{"compound": "MgSrSe₂", "space_group": "#166", "system": "-0.75% biaxial strain in the (0001) plane", "method": "PBEsol+D3", "V/N [Å3/atom]": 24.2}
{"compound": "Sc₄YN₅", "space_group": "#71", "method": "r2SCAN meta-GGA", "V/N [Å3/atom]": 12.1}
{"compound": "natroxalate (NaCO₂)", "system": "-0.5% uniaxial strain along [010]", "method": "WC", "V/N [Å3/atom]": 11.9, "experiment": "unstrained NaCO2 (P21/c): volume = 11.71 Å³/atom (140 K, diffraction)"}
{"compound": "HgCdSe₂", "space_group": "#160", "system": "-3% biaxial strain in the (0001) plane", "method": "PBE+D3(BJ)", "V/N [Å3/atom]": 28.2}
{"compound": "BiSbTe3", "space_group": "P2/m", "system": "+3% uniaxial strain along [010]", "method": "vdW-DF-cx", "V/N [Å3/atom]": 33.8}
{"compound": "Nb₃TaP₄", "space_group": "#65", "method": "PET-MAD-S 1.6 (machine-learned potential)", "remark": "doubtful: it relaxed to a cell whose proportions differ from the given one's by over 8%", "V/N [Å3/atom]": 16.2}
{"compound": "La2RuScO6", "space_group": "I4/m", "method": "DFT (PBEsol)", "V/N [Å3/atom]": 12.4}
{"compound": "GaSc₄Y₃N₈", "space_group": "#47", "method": "PET-OMat-S (machine-learned potential)", "V/N [Å3/atom]": 12.6}